First-principles data

| Compound | Symmetry | Case | Theory | Remark | Result | experiment |
|---|---|---|---|---|---|---|
| CaTlO6Cl | P312 | - | DFT (r2SCAN) | - | density 5.462 g/cm³; mean distance to the nearest neighbour 1.828 Å; lattice constant a 5.248 Å; lattice constant c 4.792 Å; mean distance from the Cl site to its 6 nearest neighbours 1.689 Å | - |
| Ni2 Sb1 Sn1 | No. 187 | (0001) in-plane biaxial strain of +2.4%, no out-of-plane cell relaxation | hybrid DFT (HSE06) | - | calculated band gap 0.00 eV | - |
| PtS | P42/mmc | +0.75% shear strain between [001] and [100] | PBEsol on HSE06 bands + spin-orbit coupling | - | electron mobility at 300 K (mean over directions) 383.0 cm²/(V s) | - |
| ordered Ta$_{1.5}$Nb$_{0.5}$Ni | No. 42 | - | DFT (r2SCAN) | without LO-TO splitting | highest zone-center phonon frequency 340 cm⁻¹ | - |
| Ru2FePd5 | I4/mmm | - | hybrid DFT (HSE06) | not the ground state; doubtful | formation energy -0.09 eV per atom | - |
| Ag1 Cl7 Cs2 | No. 139 | - | DFT (r2SCAN) | - | lattice constant a 7.697 Å; lattice constant c 10.54 Å; density 3.307 g/cm³; mean distance to the nearest neighbour 2.613 Å; mean distance from Cs to its 12 nearest neighbours 3.827 Å | - |
| C5 Si4 Ti1 | No. 8 | - | DFT (r2SCAN) | - | density of states within about 0.2 eV of the Fermi level 0.250 states/eV per atom | - |
| Ag1 Cd2 Ga1 S2 Se2 | No. 42 | - | DFT (LDA) | - | mean electron effective mass 0.07 electron masses | - |
| Al4 As4 Cd1 S1 | No. 160 | +1% equibiaxial strain in (10-10) | DFT-PBEsol | - | energy relative to the unstrained cell 1.895 meV/atom; mean in-plane stress, positive in tension 1.302 GPa | - |
| beta-TeO$_{3}$ | - | +2.4% equibiaxial strain in (0001) | DFT-PBEsol | - | calculated smallest direct gap 1.210 eV | - |
| Ba3In2O6 | I4/mmm | +3% shear strain between [110] and [001] | DFT (LDA) | - | calculated band gap 0.93 eV | unstrained Ba3In2O6 (tetragonal, I4/mmm): band gap = 2.8 eV (powder) |
| WAl5 | R32 | +3.6% uniaxial strain along [1-100], other dimensions held | HISS | - | calculated band gap 0.00 eV | - |